Computed values

Within PBEsol+SOC, V<sub>2</sub>Pd<sub>3</sub> [#139] is found to have a density of states within about 0.2 eV of the Fermi level of 1.019 states/eV per atom. Within DFT-PBEsol, ε-triiron nitride is found to have a density of states within about 0.2 eV of the Fermi level of 0.867 states/eV per atom, a spin polarisation near the Fermi level of -32.64 % and a largest spin moment on one atom of 1.873 μB. Experimentally, it has an ordered moment of 2 μB (powder, for Fe, SQUID magnetometry).